{"formula": "Hf2WCrN2", "sg": "P4mm", "xc": "DFT (PBEsol)", "electronic density of states near the Fermi level (within about 0.2 eV) [states/eV per atom]": 0.456}
{"formula": "tetragonal TiTaCo2", "sg": "P4/mmm, tetragonal", "xc": "DFT (PBE)", "formation energy [eV/atom]": -0.28}
{"formula": "Nb2TiWO8", "sg": "Cm", "case": "at 3 GPa", "xc": "r2SCAN meta-GGA", "calculated band-gap energy [eV]": 0.00}
{"formula": "CaH2O2", "case": "nanosheet, -3% biaxial strain in its plane", "xc": "PET-OMat-S (machine-learned potential)", "remark": "without LO-TO splitting", "highest phonon wavenumber at q = 0 (without LO–TO splitting) [cm-1]": 3817}
{"formula": "rhombohedral ZnSiS3", "sg": "R3c, rhombohedral", "xc": "DFT (PBEsol)", "remark": "doubtful: it includes the strain energy of another functional's geometry", "formation energy [eV/atom]": -0.49}
{"formula": "monoclinic ordered MoSe0.25S1.75", "sg": "Cm, monoclinic", "case": "+2.25% biaxial strain in the (001) plane", "xc": "r2SCAN meta-GGA", "remark": "doubtful", "m_e* [m0]": 0.66}
{"formula": "Mn3O4", "sg": "Fd-3m", "xc": "DFT-LDA", "net spin moment [μB/atom]": 1.29, "measured": "Mn3O4 (spinel, I41/amd): saturation moment per atom = 0.2643 μB (single crystal, magnetometry)"}
{"formula": "tetragonal In2GaSb3", "sg": "I-4m2, tetragonal", "xc": "DFT-LDA", "bulk modulus B_0 [GPa]": 49}
{"formula": "trigonal Ga4Te2SeS", "sg": "P3m1, trigonal", "xc": "PBE+D3(BJ)", "atomic volume [Å^3/atom]": 26.4}
{"formula": "monoclinic CaTiCd4Sb4", "sg": "P2/m, monoclinic", "case": "-1.2% uniaxial strain along [010]", "xc": "DFT (PBE)", "net spin moment [μB/atom]": 0.18}
{"formula": "Ge2SiN4", "sg": "Pm", "xc": "DFT (PBE)", "harmonic mean of the directional hole effective masses [m0]": 1.495}
{"formula": "BiSb5Te9", "case": "nanosheet", "xc": "MS2", "calculated band-gap energy [eV]": 0.72}
{"formula": "ZnN4H8Br2", "sg": "C2/m", "xc": "PET-MAD-S 1.6 (machine-learned potential)", "lowest zone-center optical phonon frequency (negative if imaginary) [cm-1]": 46.99}
{"formula": "alpha-Ga4GeO8", "case": "-1% biaxial strain in the (010) plane", "xc": "PBE+D3", "calculated band-gap energy [eV]": 2.32}
{"formula": "cubic Ni2CuAg", "sg": "F-43m, cubic", "case": "on the lattice of Ni2CuSn", "xc": "DFT (PBEsol)", "electronic density of states near the Fermi level (within about 0.2 eV) [states/eV per atom]": 1.364, "⟨v_F⟩ [10⁵ m/s]": 1.648, "degree of spin polarisation around E_F [%]": -51.04, "highest spin moment of any atom [μB]": 0.275}
{"formula": "trigonal In4TeSeS2", "sg": "P3m1, trigonal", "xc": "r2SCAN+D3(BJ)", "harmonic mean of the directional hole effective masses [m0]": 0.358, "Hill shear modulus [GPa]": 15.40, "Young's modulus (Voigt–Reuss–Hill average) [GPa]": 38.80, "single-crystal elastic constant C11 [GPa]": 70.59, "single-crystal elastic constant C12 [GPa]": 23.63}
{"formula": "rhombohedral ordered Ga0.8In0.2N", "sg": "R-3m, rhombohedral", "xc": "MACE-MPA-0 (machine-learned potential)", "atomic volume [Å^3/atom]": 10.3}
{"formula": "TiTaSiGe", "sg": "Pmmn", "xc": "DFT (PBE)", "atomic volume [Å^3/atom]": 15.9}
{"formula": "trigonal CuGaS2", "sg": "P3m1, trigonal", "case": "+1% biaxial strain in the (0001) plane", "xc": "DFT (PBEsol)", "electronic density of states near the Fermi level (within about 0.2 eV) [states/eV per atom]": 0.130, "energy relative to the unstrained structure [meV atom⁻¹]": 1.679, "average in-plane stress (tensile positive) [GPa]": 1.469}
{"formula": "ScBiO4", "sg": "I-4", "xc": "SevenNet-l3i5+D3(BJ) (machine-learned potential)", "single-crystal elastic constant C44 [GPa]": 6.77, "Hill-averaged Poisson ratio": 0.246, "polycrystalline longitudinal sound velocity [km/s]": 2.413, "transverse sound velocity v_t of the polycrystalline aggregate [km/s]": 1.401, "Θ_D (elastic) [K]": 151.8}
{"formula": "trigonal ZrSSe", "sg": "P3m1, trigonal", "xc": "HSE06 hybrid DFT", "calculated band-gap energy [eV]": 1.09, "measured": "ZrSSe (alloy, P-3m1): band gap = 1.32 eV (optical absorption)"}
{"formula": "monoclinic LaYTa2O8", "sg": "P2, monoclinic", "case": "+1% uniaxial strain along [010], other dimensions held", "xc": "DFT (PBE)", "harmonic mean of the directional hole effective masses [m0]": 2.432}
{"formula": "trigonal Ge2SbInTe5", "sg": "P3m1, trigonal", "xc": "DFT-LDA", "atomic volume [Å^3/atom]": 27.4}
{"formula": "monoclinic Y3In2Al3N8", "sg": "Cm, monoclinic", "case": "-1.6% biaxial strain in the (001) plane", "xc": "DFT (PBEsol)", "atomic volume [Å^3/atom]": 11.5}
{"formula": "rhombohedral Ni2CuSn", "sg": "R3m, rhombohedral", "case": "-1% biaxial strain in the (0001) plane", "xc": "SevenNet-0 (machine-learned potential)", "atomic volume [Å^3/atom]": 13.3, "measured": "unstrained Ni2CuSn (Fm-3m): volume = 13.05 Å³/atom (diffraction)"}
{"formula": "rhombohedral BiSbTe3", "sg": "R3m, rhombohedral", "xc": "DFT-LDA", "bulk modulus B_0 [GPa]": 42}
{"formula": "monoclinic ScGaAl2O6", "sg": "Cm, monoclinic", "xc": "DFT (PBEsol)", "crystal density [g/cm^3]": 4.121, "average distance from each atom to its closest neighbor [angstrom]": 1.819, "unit cell dimension a [angstrom]": 12.36, "lattice parameter b [angstrom]": 3.060, "unit-cell parameter c [angstrom]": 5.785, "β (conventional cell) [deg]": 102.9}
{"formula": "rhombohedral ordered PTe0.5Se0.5", "sg": "R-3m, rhombohedral", "xc": "optB88-vdW", "single-crystal elastic constant C33 [GPa]": 90.86, "single-crystal elastic constant C44 [GPa]": 44.06, "Hill-averaged Poisson ratio": 0.311, "polycrystalline longitudinal sound velocity [km/s]": 4.640, "transverse sound velocity v_t of the polycrystalline aggregate [km/s]": 2.431, "Θ_D (elastic) [K]": 288.4}
{"formula": "MoSi2-type Au2Al", "sg": "I4/mmm", "case": "-3% uniaxial strain along [001]", "xc": "PBE+D3(BJ)", "calculated band-gap energy [eV]": 0.00, "measured": "unstrained Au2Al (phase not stated): band gap = 0 eV (metallic, no gap)"}
{"formula": "trigonal MgCdNF", "sg": "P3m1, trigonal", "xc": "HSE06 hybrid DFT", "calculated band-gap energy [eV]": 0.24}
{"formula": "monoclinic ordered InTe0.5Se0.5", "sg": "Cm, monoclinic", "case": "-2.4% uniaxial strain along [100]", "xc": "PBE+D3(BJ)", "unit cell dimension a [angstrom]": 21.16, "lattice parameter b [angstrom]": 4.215, "unit-cell parameter c [angstrom]": 8.929, "crystal density [g/cm^3]": 5.653, "average distance from each atom to its closest neighbor [angstrom]": 2.719, "shortest In–neighbor distance in the first coordination shell [angstrom]": 2.656}
{"formula": "rock-salt NaCl", "xc": "LAK", "atomic volume [Å^3/atom]": 21.3, "measured": "volume = 21.99 Å³/atom (293 K, diffraction)"}